Computed values

Q: What does r²SCAN+SOC give for Al$_{5}$Rh$_{4}$Ir (#123)?
A: The density of states N(E) averaged over approximately E$_{F}$ ± 0.4 eV is 0.290 states/eV per atom.

Task: estimate the r²SCAN result for V$_{2}$MgO$_{4}$ (#74).
Answer: density of states N(E) averaged over approximately E$_{F}$ ± 0.4 eV 0.343 states/eV per atom, spin polarization near the Fermi level 99.99 % and largest on-site spin moment 1.822 μB
Measurements on V2MgO4 (tetragonally distorted spinel, I-4m2) find an ordered moment of 0.47 μB (for V, neutron diffraction).

Task: estimate the GGA-PBEsol result for Ga$_{4}$Al$_{3}$MnCo$_{8}$ (#221).
Answer: density of states N(E) averaged over approximately E$_{F}$ ± 0.4 eV 0.559 states/eV per atom, spin polarization near the Fermi level 33.85 %, G$_{VRH}$ 92.32 GPa, Hill-averaged Young's modulus 240.1 GPa, ω$_{max}$(Γ) of the simulation cell 358.1 cm^-1 and largest on-site spin moment 2.983 μB

Task: estimate the r²SCAN-L result for Cu-site Cd in Al$_{3}$Cu$_{2}$ (#164) (1 in 12).
Answer: density of states N(E) averaged over approximately E$_{F}$ ± 0.4 eV 0.280 states/eV per atom

Task: estimate the r²SCAN result for Li substituting for Co in Co2FeAl (Fm-3m) (25% Li).
Answer: density of states N(E) averaged over approximately E$_{F}$ ± 0.4 eV 0.403 states/eV per atom, spin polarization near the Fermi level -19.57 %, total magnetization of the cell 8.948 μB and largest on-site spin moment 2.905 μB

Q: What does rVV10 give for a neutral Te-on-Pt antisite (site 3 of 4) in TiPt4Se8Te2 (P3m1) (45-atom cell) (remark: doubtful: the average over energy may be far from the value at the Fermi level itself, and can even change the other way)?
A: The density of states N(E) averaged over approximately E$_{F}$ ± 0.4 eV is 0.440 states/eV per atom.

Q: What does vdW-DF2 give for a neutral Ir-on-Zr antisite in Zr2Ir3PtSi4 (P-4m2) (40-atom cell)?
A: The density of states N(E) averaged over approximately E$_{F}$ ± 0.4 eV is 0.438 states/eV per atom.

Task: estimate the r²SCAN result for a neutral Se vacancy (3-fold site) in Cr$_{4}$SbSe$_{8}$ (#166) (26-atom cell).
Answer: density of states N(E) averaged over approximately E$_{F}$ ± 0.4 eV 0.263 states/eV per atom, spin polarization near the Fermi level 87.95 %, total magnetization of the cell 24.03 μB and largest on-site spin moment 3.321 μB